Calculated properties

RhCuAl6 (space group P-6m2), at 2.5 GPa by WC -> volume 15.0 Å³/atom
Co2NCl (space group P-4m2) by PET-OMat-S (machine-learned potential) -> volume 13.1 Å³/atom
Nb2LiNaO6 (space group R3), -0.8% uniaxial deformation along [0001] by MACE-MPA-0 (machine-learned potential) -> volume 11.9 Å³/atom
ScBN2 (space group P-6m2) by rev-vdW-DF2 -> volume 14.2 Å³/atom
Al6GaN7 (space group R3m), -3% isotropic strain within the (0001) plane by PBEsol -> volume 10.1 Å³/atom
Zr2CaSrO6 (space group Pmm2) by PBE -> volume 14.6 Å³/atom
rock-salt ZrC (space group Fm-3m) by PBE -> volume 13.0 Å³/atom; vs measured: volume 12.98 Å³/atom (298 K, diffraction)
MnS (space group R-3m), +2.4% biaxial strain in the (0001) plane by PET-OMat-S (machine-learned potential) -> volume 16.1 Å³/atom; vs measured: unstrained MnS (F-43m): volume 21.95 Å³/atom (diffraction)
ScYSb4 (space group Amm2), P = 1.5 GPa by PBE -> volume 25.4 Å³/atom
CuZr (space group P4/nmm) by PBEsol -> volume 16.9 Å³/atom
In2TeS (space group Ima2), +2.4% isotropic strain within the (001) plane by PBEsol -> volume 28.6 Å³/atom
GeC5 (space group P3m1), -1.2% biaxial strain in the (0001) plane by r2SCAN -> volume 7.6 Å³/atom
TaZrC2 (space group P4/mmm) by PET-OMat-S (machine-learned potential) -> volume 12.0 Å³/atom
AlCr2B2 (space group Cmmm) by r2SCAN -> volume 9.3 Å³/atom
LaIrGe (space group I41md), +1.6% uniaxial strain along [001] by PBEsol -> volume 22.1 Å³/atom
Nb2Ta2AsP3 (space group Cm), +2.4% isotropic strain within the (010) plane by PBEsol -> volume 16.3 Å³/atom